DFT results

Crystal	Space group	System	Theory	Calculated band gap [eV]	measured
alpha-sodium hydroxide	Cmcm	-4.5% uniaxial strain along [010]	HSE06@PBE	4.72	-
Ga2NP	Cm	+1% uniaxial strain along [001]	PBE0	1.24	-
rock salt hafnium monocarbide	-	+1.5% uniaxial strain along [001]	WC	0.00	-
molybdenum sulfide selenide	P$\bar{3}$m1	-	GW (G0W0 from PBE)	1.03	MoSeS (Janus 1H monolayer, P3m1): optical gap = 1.75 eV (monolayer, 77 K, photoluminescence)